Simulation summary

With HSE06@PBE, we obtain for the alpha-CsReO4(0 0 1) surface (space group I41/amd) (14.7 Å slab) a calculated electronic band gap of 5.84 eV.
With HSE06, we obtain for triclinic Al4GaN3As2 (space group P1) a calculated electronic band gap of 1.87 eV.
Calculations on an ultrathin sheet of γ-InSe (2 monolayers) with r2SCAN+D3(BJ) yield a calculated electronic band gap of 1.49 eV. Measurements on InSe (gamma, layered, R3m) find an optical gap of 1.69 eV (few layers, 3 layers, 300 K, photoluminescence).
Calculations on monoclinic BaSrCa4O6 (space group C2/m) with optB86b-vdW yield a calculated electronic band gap of 2.96 eV.
Calculations on orthorhombic NaBi3O4Br2 (space group Amm2) with HISS yield a calculated electronic band gap of 3.64 eV.
With BEEF-vdW, we obtain for the rhombohedral Ba2AuO2I(11-20) surface (space group R-3m) (4.3 Å slab) a calculated electronic band gap of 1.90 eV.
With r2SCAN, we obtain for the (10-10) surface of MnIr3Al2 (space group P-3m1) (3.7 Å film) a calculated electronic band gap of 0.00 eV.
Calculations on rhombohedral Pt3PdS8 (space group R-3m) with HSE06+D3 yield a calculated electronic band gap of 1.11 eV.
With r2SCAN+SOC, we obtain for the tetragonal Pd3Au(1 0 0) surface (space group I4/mmm) (5.9 Å slab) a calculated electronic band gap of 0.00 eV.
With HSE12s, we obtain for hexagonal CaC12 (space group P6/mmm) a calculated electronic band gap of 0.00 eV. In the lab, CaC12 (simple cubic) shows a band gap of 0 eV (a metal, no gap).
With optPBE-vdW, we obtain for the orthorhombic ScSbTe(0 1 0) surface (space group Pnma) (4.0 Å slab) a calculated electronic band gap of 0.00 eV.
Calculations on the tetragonal ordered Hf0.5Zr0.5SnS4(1 0 0) surface (space group I-4m2) (8.3 Å slab) with HSE06 yield a calculated electronic band gap of 1.45 eV.
Calculations on monoclinic LiAgSb2O4 (space group Pm) with HSE06 yield a calculated electronic band gap of 3.19 eV.
Calculations on the tetragonal SrMgZnGe2(1 0 0) surface (space group I-4m2) (6.6 Å slab) with HSE06 yield a calculated electronic band gap of 0.00 eV.
With HSE06, we obtain for monoclinic Fe4Pd3Ni (space group C2/m) a calculated electronic band gap of 0.00 eV.
Calculations on hexagonal K2HfF6 (space group P-62m) with HSE06 yield a calculated electronic band gap of 9.34 eV.
With PBEsol+DMFT, we obtain for Pd6CuAs (space group I4/mmm) a calculated electronic band gap of 0.00 eV.
With r2SCAN, we obtain for the tetragonal Ti3MnPd4(1 1 0) surface (space group P4/mmm) (4.4 Å slab) (remark: doubtful) a calculated electronic band gap of 0.00 eV.
With PBEsol, we obtain for the orthorhombic RbHg2InTe4(0 1 0) surface (space group I222) (13.2 Å slab) a calculated electronic band gap of 1.63 eV.
Calculations on the cubic WCr3(1 1 0) surface (space group Fm-3m) (6.2 Å slab) with PBEsol+DMFT yield a calculated electronic band gap of 0.00 eV.
With HISS, we obtain for tetragonal Sc3NiZn2 (space group P4/mmm) a calculated electronic band gap of 0.00 eV.
Calculations on hexagonal Mo2GaB (space group P63/mmc) with LDA yield a calculated electronic band gap of 0.00 eV.
With HSE06, we obtain for the tetragonal SrCoSi(1 0 0) surface (space group P4/nmm) (5.8 Å slab) a calculated electronic band gap of 0.00 eV.
With HSE06, we obtain for cubic Sc6Sn2N (space group Fm-3m) a calculated electronic band gap of 0.00 eV.
Calculations on the rhombohedral Y2NiZnO6(11-20) surface (space group R-3) (10.9 Å slab) with HSE06 yield a calculated electronic band gap of 2.11 eV.
Calculations on a (001) thin film of Au2Cu3Al2 (~13 Å thick, indexed on the ordered crystal's axes) with HSE06 yield a calculated electronic band gap of 0.00 eV.
With HSE06, we obtain for φ-AgIn2 (space group I4/mcm) a calculated electronic band gap of 0.00 eV. Measurements on it find a band gap of 0 eV (C16, a metal, no gap).
With HSE06, we obtain for hexagonal Ti2Co3Ge (space group P63/mmc) a calculated electronic band gap of 0.00 eV.
With N12, we obtain for rhombohedral NaTiAlTaO6 (space group R3) a calculated electronic band gap of 0.35 eV.
Calculations on the (001) surface of NbSeI (space group F-43m) (10.7 Å film) with HSE06 yield a calculated electronic band gap of 1.09 eV.
With PBEsol, we obtain for the (110) surface of TiFeCoGa (space group F-43m) (6.1 Å film) a calculated electronic band gap of 0.00 eV.
Calculations on the (100) surface of SnSe3 (space group P21/m) (11.1 Å film) with PBEsol yield a calculated electronic band gap of 0.25 eV.